| crystal | space group | system | functional | remark | result | experimental value |
|---|---|---|---|---|---|---|
| RuO2 | Pa-3 | - | r²SCAN+D3 | - | C33 457 GPa; C44 178 GPa; C66 178 GPa | C44 144 GPa (cubic Pa-3, Brillouin scattering) |
| sulvanite Cu3VS4 | P-43m | - | HSE06+D3 | - | calculated bandgap 2.1 eV | optical gap 1.3 eV (at an unstated temperature, by infrared absorption) |
| PbBrF | P4/nmm | - | r²SCAN+D4 | - | a 4.174 Å; c lattice constant 7.634 Å | a = 4.18, c = 7.59 Å (PbFCl type) |
| CsOH | Cmc21 | - | PET-OMATPES (a learned potential that was trained on r²SCAN), at its own relaxed structure and not DFT's | - | volume per atom 18 Å³/atom | - |
| cubic SrTiO3 | Pm-3m | - | PBE0 | without LO-TO splitting | highest optical phonon frequency at Γ 537 1/cm | highest zone-centre phonon 546 cm⁻¹ (cubic perovskite, earlier experimental reports) |
| enargite-type Cu3PS4 | - | at the r2SCAN geometry | CAM-B3LYP | - | calculated bandgap 5.1 eV | - |
| CsDyCdSe3 | Cmcm | - | B3LYP | - | volume per atom 34 Å³/atom | volume 31.00 Å³/atom (153 K, diffraction) |
| orthorhombic GdMnO3 | - | - | r²SCAN+D4 | - | volume per atom 12 Å³/atom | volume 11.59 Å³/atom (diffraction) |
| orthorhombic ZnSb | Pbca | - | HSE06+D3 | - | G (polycrystalline average) 37.0 GPa; polycrystalline Young's modulus E 92.9 GPa; ν (polycrystalline) 0.255; C11 113 GPa; C12 37.4 GPa; C13 37.7 GPa | shear modulus 32.16 GPa (single crystal, 300 K, Hill average of ultrasonic elastic constants), Young's modulus 80.6 GPa (single crystal, 300 K, Hill average of ultrasonic elastic constants), Poisson's ratio 0.253 (single crystal, 300 K, Hill average of ultrasonic elastic constants) |
| BeI2 | I41/acd | - | BLYP | it relaxed far from the starting structure | ΔE_f -0.6 eV atom⁻¹ | BeI2 (phase not stated): formation enthalpy -192.5 kJ/mol (298.15 K) |
| SrB4O7 | Pmn21 | - | HSEsol | - | calculated bandgap 9.2 eV | optical gap 10.33 eV (orthorhombic Pmn21, optical absorption edge) |
| Ti2Ga | P63/mmc | - | HSE06 hybrid DFT | - | total magnetic moment per atom 0.3 Bohr magnetons per atom | - |